DFT results

We ran DFT (r2SCAN) on Ta2C (space group Pbcn) and found that its volume is 13.8 Å^3/atom. As measured, Ta2C (P-3m1) has a volume of 13.77 Å³/atom (293 K, diffraction).

We ran DFT (r2SCAN) on a neutral vacant Pd site in cementite-type Pd3Si (Pd-rich) and found that its formation enthalpy is 1.50 eV.

When Nb3B2 (space group P4/mbm) is calculated with DFT (r2SCAN), the shear modulus is 177 GPa and the tensile modulus is 428 GPa.

We ran DFT (r2SCAN) on La3AgSiS7 (space group P63) and found that its E_form is -1.87 eV per atom.